First-principles data

Q: What does evGW0@r2SCAN give for AgCl$_{3}$ (R-3m, rhombohedral)?
A: The computed VBM–CBM gap is 2.53 eV.

Task: estimate the r2SCAN meta-GGA result for CrGaF$_{6}$ (R-3, rhombohedral) (on the lattice of CrAlF6).
Answer: computed VBM–CBM gap 3.07 eV

Task: estimate the HSE06@PBE result for cubic potassium chlorostannate (+1% biaxial strain in the (001) plane).
Answer: computed VBM–CBM gap 3.77 eV

Task: estimate the r2SCAN meta-GGA result for Fe$_{6}$Sc$_{2}$N (P4/mmm, tetragonal).
Answer: computed VBM–CBM gap 0.00 eV

Task: estimate the HSE06+D3(BJ) result for C10H2I2O2S2 (P21/c) (at 6 GPa).
Answer: computed VBM–CBM gap 0.79 eV

Q: What does HSEsol give for La$_{3}$Ni$_{2}$S$_{6}$ (I4/mmm, tetragonal)?
A: The computed VBM–CBM gap is 0.00 eV.

Task: estimate the DFT (PBEsol) result for ordered Y$_{2}$Ga$_{0.5}$Al$_{0.5}$N$_{3}$ (C2/m, monoclinic) (on the lattice of Y4GaScN6).
Answer: computed VBM–CBM gap 0.81 eV

Q: What does vdW-DF-cx give for Cs$_{2}$Rb$_{2}$KCuSb$_{2}$ (R-3m, rhombohedral) (-2% biaxial strain in the (10-10) plane)?
A: The computed VBM–CBM gap is 0.78 eV.

Task: estimate the HSE06 hybrid DFT result for MgSnF6 (P312).
Answer: computed VBM–CBM gap 7.51 eV

Q: What does DFT-LDA give for Ce2Pt4ZnAl3 (P-4m2)?
A: The computed VBM–CBM gap is 0.00 eV.

Task: estimate the HSE06 hybrid DFT result for Ca$_{2}$IrZnC (P4/mmm, tetragonal) (at 15 GPa).
Answer: computed VBM–CBM gap 0.00 eV

Q: What does SCAN+rVV10 give for Ag$_{2}$AuIn (P4/mmm, tetragonal) (on the lattice of Ni2AuIn)?
A: The computed VBM–CBM gap is 0.00 eV.

Q: What does r2SCAN meta-GGA give for Rh$_{2}$AuGe (Fm-3m, cubic) (on the lattice of Rh2CuGe)?
A: The computed VBM–CBM gap is 0.00 eV.

Measurements on AgNCO (Cmcm) find an optical gap of 4.0 eV (optical).
Task: estimate the GW (G₀W₀@r2SCAN) result for AgNCO (Cmcm, orthorhombic).
Answer: computed VBM–CBM gap 3.61 eV

Task: estimate the DFT (PBEsol) result for K2LiCuPbO4 (Cm).
Answer: computed VBM–CBM gap 0.00 eV

Task: estimate the rVV10 result for C12H12Br2Cl2CuN2 (P-1) (remark: doubtful: the cells may be in different spin or electronic states, so their differences needn't come from the stated change).
Answer: computed VBM–CBM gap 0.72 eV

Q: What does DFT (PBEsol) give for Zr$_{8}$Ir$_{5}$RhCo$_{2}$ (Cm, monoclinic)?
A: The computed VBM–CBM gap is 0.00 eV.

Q: What does HSE06 hybrid DFT give for Y$_{3}$PdIn$_{5}$ (P-62m, hexagonal) (-1.5% uniaxial strain along [1-100])?
A: The computed VBM–CBM gap is 0.00 eV.

Q: What does GLLB-SC give for ordered Sr$_{2}$Mg$_{0.5}$Zn$_{0.5}$Sb$_{2}$ (Cm, monoclinic) (+1.5% biaxial strain in the (001) plane)?
A: The computed VBM–CBM gap is 1.32 eV.

Q: What does HSE06 hybrid DFT give for Zr$_{2}$Ti$_{4}$GeAs$_{2}$ (Amm2, orthorhombic) (+3% biaxial strain in the (001) plane)?
A: The computed VBM–CBM gap is 0.00 eV.

Task: estimate the vdW-DF-cx result for In$_{2}$Si$_{2}$O$_{7}$ (indium pyrosilicate) (P2$_{1}$/c, monoclinic).
Answer: computed VBM–CBM gap 2.78 eV

Task: estimate the r2SCAN meta-GGA result for K$_{2}$Na$_{2}$CuPdS$_{4}$ (Cm, monoclinic).
Answer: computed VBM–CBM gap 0.00 eV

Measurements on unstrained As2SSe2 (amorphous) find an optical gap of 1.62 eV (298 K, glass; edge at 15% transmission, 0.178 cm thick (absorption about 8 cm-1), optical transmission).
Q: What does HSE06+D3 give for As2SSe2 (R-3m) (+1.2% uniaxial strain along [11-20])?
A: The computed VBM–CBM gap is 0.89 eV.

When CoAsS (cobaltite, Pca21) is measured, the band gap is 0.5 eV.
Task: estimate the GLLB-SC result for CoAsS (cobalt arsenide sulfide) (P2$_{1}$3, cubic).
Answer: computed VBM–CBM gap 1.24 eV